Within PBEsol, CuCoNb (Imma) is found to have a magnetic moment per atom of 0.1 μ_B/atom.
Within PBEsol, FeGeSiO$_6$ (P2) is found to have a magnetic moment per atom of 0.4 μ_B/atom.
Within PBE+U, Co$_3$RbCs$_2$F$_9$ (P6$_3$/mmc) is found to have a magnetic moment per atom of 0.4 μ_B/atom.
Within r2SCAN, NiFe (Pm$\bar{3}$m) is found to have a magnetic moment per atom of 1.9 μ_B/atom. Experimentally, Fe0.5Ni0.5 (alloy, Fm-3m) has a saturation moment per atom of 1.69 μB (experimental value quoted from Swartzendruber et al.).
europium nickel arsenide (EuNi$_2$As$_2$) (I4/mmm, tetragonal) ((001) in-plane biaxial strain of +1.6%) was studied in PBE, where its magnetic moment per atom equals 1.4 μ_B/atom.
Within LDA, WVSSe3 (P3m1) (on the lattice of WMoSSe3) is found to have a magnetic moment per atom of 0.1 μ_B/atom.
Ba3Mn2WO9 (P63/mmc) was studied in r2SCAN, where its magnetic moment per atom equals 0.5 μ_B/atom.
Al$_3$Cr$_2$Si (Fd$\bar{3}$m) was studied in PBE, where its magnetic moment per atom equals 0.6 μ_B/atom.
OsVSr$_4$O$_8$ (Cmmm) was studied in PBE+U, where its magnetic moment per atom equals 0.1 μ_B/atom.
Within LDA (VWN), an ultrathin sheet of manganese phosphorus triselenide (MnPSe$_3$) is found to have a magnetic moment per atom of 0.4 μ_B/atom.
Co3Al9Si (P63/mmc) was studied in PBE, where its magnetic moment per atom equals 0.0 μ_B/atom.
InMn$_3$N (Pm$\bar{3}$m) was studied in SCAN, where its magnetic moment per atom equals 1.9 μ_B/atom. When it is measured, the saturation moment per atom is 0.618 μB (perovskite, ferromagnetic, per Mn atom).